First-principles data

Compound; Space group; Case; Functional; Volume [Å³/atom]; experiment
AlGaN4Y2; C2/m; uniaxially strained by -1% along [010]; r2SCAN; 11.7; -
CuLaO3; Pm-3m; under an applied pressure of 16 GPa; HSE06; 10.5; CuLaO3 (P4/mmm) at ambient pressure: volume 11.59 Å³/atom (diffraction)
TaNiPt; C2/m; at 6 GPa; CHGNet 0.3.0 (machine-learned potential); 14.4; -
Au2GaNiSc4; R-3m; -; PBEsol; 17.9; -
AgAu; P4/nmm; -; r2SCAN; 17.6; -
Ge2NiPd; P21/m; uniaxially strained by -2.4% along [001]; r2SCAN; 14.6; -
HfN6Y5; C2/m; -; HSE12s; 13.8; -
CGeSi5Sn; P222; uniaxially strained by -3% along [001]; PET-MAD-S 1.6 (machine-learned potential); 18.7; -
MnO2; Pnnm; -; PET-OMat-S (machine-learned potential); 9.8; MnO2 (P42/mnm): volume 9.25 Å³/atom (diffraction)
V2CrMn; P4/mmm; -; PBEsol; 11.7; -
Mg2O4SnZn; C2/m; -; mBEEF; 11.7; -
Ca5Au2; C2/c; -; r2SCAN; 31.8; volume 31.50 Å³/atom (diffraction)
Ag3SO4F; P-43m; -2.4% biaxial strain in the (001) plane; r2SCAN; 13.7; -
CaCu4In; F-43m; (110) plane strained biaxially by +2%; r2SCAN; 15.9; -
CuInO6Sn2; R3; -; PBEsol; 12.3; -
In2Sn7; P-31m; -; PBEsol; 26.4; -
ilmenite CdTiO3; R-3; at 2 GPa; r2SCAN; 11.8; CdTiO3 (R-3) at ambient pressure: volume 11.85 Å³/atom (diffraction)
cobalt metal; Fm-3m; -; MEAM (force field); 11.1; volume 11.17 Å³/atom (diffraction)
dinickel trioxide; Cmcm; -; r2SCAN; 8.7; -
BiGa4P3; I-42m; -; r2SCAN; 22.6; -
Ga2In4Se3Te3; P3m1; under an applied pressure of 8 GPa; r2SCAN+D4; 26.0; -
Al4Pd5Y; P4/mmm; uniaxially strained by -0.75% along [100]; HSE06; 15.5; -
bcc elemental tin; -; under an applied pressure of 1.5 GPa; r2SCAN; 26.1; Sn (I41/amd) at ambient pressure: volume 27.06 Å³/atom (298 K, diffraction)
Cu4GeMg2Zr; P4/mmm; -; PBEsol; 15.1; -
As3In4N; P3m1; uniaxially strained by +1% along [0001]; PBEsol; 24.9; -
Mg3SeTe3Zn; P3m1; -; PBEsol; 30.1; -
C9H11NO3; P1; -; r2SCAN+D3(BJ); 8.9; volume 9.32 Å³/atom (173 K, diffraction)
Al2CF2; R-3m; -; r2SCAN+D3(BJ); 10.3; -
Nb2Ru5; R-3m; -; HSE06; 14.5; -
AlCuTi4; P4/mmm; -; EAM (force field); 16.7; -
Ta8Ni3Pt; P422; -; EAM (force field); 16.0; -
CdO2S12Si4Sr4Zn; P-4; uniaxially strained by +3% along [100]; MACE-MPA-0 (machine-learned potential); 23.7; -